With HSE06, we obtain for the scandium indium nitride ScInN$_2$ (P4/mmm) (+2.25% shear, axes [100] and [001]) a calculated minimum direct energy gap of 2.017 eV. With LDA, we obtain for AgHgAsS$_3$ (Cc) a volume of 21 Å³/atom. Experimentally, it has a volume of 21.86 Å³/atom (diffraction). Calculations on cubic strontium difluoride (Fm$\bar{3}$m) with r2SCAN+rVV10 yield a calculated energy gap of 7.5 eV. With LAK, we obtain for Pb$_4$GeSn$_3$ (P2) (under uniaxial strain of +2% in the [001] direction, other dimensions fixed) a N(E) within ~0.2 eV of E$_F$ of 0.149 states/eV per atom. With r²SCAN, we obtain for zinc-blende AlP (F-43m) (+2.25% shear strain between [110] and [001]) (remark: without LO-TO splitting) a highest optical phonon frequency at Γ of 443 cm⁻¹. Experiment gives unstrained AlP (zincblende, F-43m) a zone-centre TO phonon of 54.5 meV, or 440 cm⁻¹. With LDA, we obtain for titanium(IV) selenide (TiSe$_2$) (P$\bar{3}$m1) (in the SnSe$_2$ lattice) a calculated energy gap of 0.0 eV. Experimentally, unstrained TiSe2 (P-3m1) has a band gap of 0.07 eV. With PBEsol, we obtain for MnPtNi6 (P4/mmm) a formation energy from the elements of -0.1 eV per atom. With PBE0, we obtain for the lead tin titanium oxide Pb$_2$SnTi$_3$O$_9$ (P4/mmm) a calculated minimum direct energy gap of 3.124 eV. Calculations on PbCdSe2 (P3m1) with HSE06@PBE yield a calculated energy gap of 1.3 eV. With PBE, we obtain for CrTiMoN3 (P3m1) a volumetric mass density of 6.919 g/cc, a mean nearest-neighbor separation of 2.092 Å, an a-axis length of 2.981 Å, a c of 7.418 Å and a mean distance between the molybdenum site and the 6 closest atoms of 2.183 Å. Calculations on the tungsten titanium vanadium sulfide WTi$_2$VS$_8$ (Cmm2) with r²SCAN yield a volume of 19 Å³/atom. Calculations on the tin germanide SnGe (Imm2) (uniaxial strain ε = -2% along [010]) with PBEsol yield a volume of 28 Å³/atom. With PET-OMAD-S (machine-learned potential), we obtain for Ta5NbSb2 (P-4m2) (-2% biaxial strain in the (001) plane) a volume of 17 Å³/atom. Calculations on the silver copper chloride AgCuCl$_2$ (R3m) (P = 3 GPa) with PET-OMAD-S (machine-learned potential) yield a volume of 20 Å³/atom. Calculations on the sodium cadmium antimonide NaCdSb (P4/nmm) with PBEsol yield a frequency of the lowest Γ-point optical mode (negative values denote imaginary frequencies) of 24.57 cm⁻¹. Calculations on the indium chromium bromide InCrBr$_3$ (P2$_1$/c) with rev-vdW-DF2 yield a shortest Cr–neighbor distance in the first coordination shell of 2.505 Å and a first-shell Cr bond distance (max.) of 2.567 Å. With MACE-MPA-0 (machine-learned potential), we obtain for the iridium tin oxide IrSnO$_4$ (Cmmm) (biaxially strained by +3% in the (100) plane) an energy difference ΔE with respect to the unstrained lattice of 25.07 meV/atom and an average of the two in-plane principal stresses (tension taken as positive) of 10.45 GPa. Calculations on tetragonal tin(II) oxide (biaxially strained by +3% in the (001) plane) with PBE+D3(BJ) yield an energy difference ΔE with respect to the unstrained lattice of 14.64 meV/atom and an average of the two in-plane principal stresses (tension taken as positive) of 4.455 GPa. With TPSS, we obtain for In$_2$SbBi (P2$_1$/m) (biaxially strained by +2.4% in the (001) plane) a N(E) within ~0.2 eV of E$_F$ of 0.259 states/eV per atom. With MACE-MPA-0 (machine-learned potential), we obtain for Ga$_3$P$_2$As (Cc) an energy relative to the ordered Imm2 structure of -0.776 meV/atom. With PET-OMat-S (machine-learned potential), we obtain for In$_2$PSb (C222) a volume of 25 Å³/atom. With PET-OMat-S (machine-learned potential), we obtain for the platinum palladium silicide Pt$_3$Pd$_3$Si$_2$ (Pmmm) a volume of 15 Å³/atom. With BLYP, we obtain for Sn$_2$GeSiO$_8$ (Pmmm) (+4.5% shear, axes [010] and [100]) an energy difference ΔE with respect to the unstrained lattice of 7.503 meV/atom and a shear stress of 4.629 GPa. With PBE, we obtain for SnSiO$_4$ (Pmn2$_1$) (biaxially strained by -2.4% in the (001) plane) a volume of 10 Å³/atom. With r²SCAN, we obtain for TiSi (Cmmm) a volume of 14 Å³/atom. With LDA, we obtain for Ga4Sb3As (P-43m) a volume of 26 Å³/atom. Calculations on Al$_2$NP (P3m1) with MACE-MPA-0+D3(BJ) (machine-learned potential) yield an elastic stiffness constant C$_{44}$ of 39.02 GPa, a polycrystalline Poisson's ratio ν (Hill average) of 0.339, an empirically estimated Vickers hardness of 6.757 GPa, an aggregate compressional wave velocity V$_P$ of 8.137 km s⁻¹, a transverse wave speed c$_T$ in a polycrystalline solid of 4.019 km s⁻¹ and a Θ$_D$ (elastic) of 546.8 K. With r²SCAN, we obtain for diindium trioxide (In$_2$O$_3$) (Pbcn) (remark: doubtful) a directionally averaged hole effective mass (harmonic mean) of 2.041 m_e. Calculations on bismuth tellurium bromide (BiTeBr) (P6$_3$mc) with r2SCAN+D3(BJ) (remark: without LO-TO splitting) yield a highest optical phonon frequency at Γ of 168 cm⁻¹. Experiment gives BiTeBr (ambient-pressure layered phase, BiTeI type, P3m1) a highest zone-centre phonon of 152 cm⁻¹ (single crystal, 300 K, Raman spectroscopy). Calculations on CdZnSSe (Pmm2) (biaxially strained by +2.25% in the (100) plane) with PBE+D3 yield an energy difference ΔE with respect to the unstrained lattice of 8.023 meV/atom and an average of the two in-plane principal stresses (tension taken as positive) of 2.408 GPa. With r²SCAN, we obtain for scandium orthotantalate (ScTaO$_4$) (Cmmm) (remark: doubtful) a conduction-band effective mass of 0.86 m_e. Calculations on K2Sn2Se5 (C2/c) (at 4.5 GPa) with mBJ+SOC yield a calculated minimum direct energy gap of 1.505 eV.